First-principles data

Sr29Sm2O32 (I4/mmm); r2SCAN meta-GGA; V/N: 17.3 Å³ per atom
ZrScC2 (R-3m, No. 166); r2SCAN meta-GGA; V/N: 13.0 Å³ per atom
ordered Rb0.5Na0.5LuO2 (P-6m2, No. 187); r2SCAN meta-GGA; V/N: 14.7 Å³ per atom
TiMgGe3O9 (P-1, No. 2); r2SCAN meta-GGA; V/N: 9.8 Å³ per atom
α-Ti2O3; DFT (PBEsol); V/N: 10.2 Å³ per atom [lab value: volume 10.53 Å³/atom (diffraction)]
ordered ZnSe0.125S0.875 (Pm, No. 6); r2SCAN+rVV10; V/N: 19.7 Å³ per atom
CuAgBaGeS4 (I-4, No. 82); r2SCAN+rVV10; V/N: 22.1 Å³ per atom
Cu2AlSi4O12H (P1, No. 1); r2SCAN+U+rVV10; V/N: 11.0 Å³ per atom
Cd3GeTe4 (I-42m, No. 121); r2SCAN+rVV10; V/N: 35.5 Å³ per atom
W24N47Cl (P1, No. 1); r2SCANh; V/N: 20.0 Å³ per atom
SnRhCl5 (P212121, No. 19); r2SCAN meta-GGA; V/N: 31.5 Å³ per atom
Ga2Mg10O13 (P-1, No. 2), NM calculation; r2SCAN meta-GGA; V/N: 9.6 Å³ per atom
La6As2Te3Se (C2/m); r2SCAN+rVV10; V/N: 31.3 Å³ per atom
MnTa2O6 (P42/mnm); r2SCAN+U; V/N: 11.8 Å³ per atom [lab value: MnTa2O6 (Pbcn): volume 11.71 Å³/atom (diffraction)]
W4HgS8 (R-3m, No. 166); r2SCAN meta-GGA; V/N: 19.8 Å³ per atom
GeNb2Te4 (P21/c, No. 14); r2SCAN+rVV10; V/N: 26.6 Å³ per atom
Re6Hf2Lu (R-3m, No. 166); r2SCAN meta-GGA; V/N: 17.4 Å³ per atom
MoTa4S2 (I4/mmm, No. 139); r2SCAN+rVV10; V/N: 16.6 Å³ per atom
CoLaO3 (I4/mcm, No. 140); r2SCAN+U; V/N: 11.0 Å³ per atom [lab value: CoLaO3 (Pm-3m): volume 11.15 Å³/atom (diffraction)]
Zr2PbO6 (Pc, No. 7); r2SCAN meta-GGA; V/N: 12.2 Å³ per atom
ordered Mg0.75Cd0.25O (I4/mmm, No. 139); r2SCAN meta-GGA; V/N: 10.5 Å³ per atom
ZrY6Te8 (P-1, No. 2); r2SCAN meta-GGA; V/N: 30.2 Å³ per atom
AgS2 (Pnnm, No. 58); r2SCAN+rVV10; V/N: 19.8 Å³ per atom
Sn3Mg3Sb2I12 (P3m1, No. 156); r2SCAN+rVV10; V/N: 37.0 Å³ per atom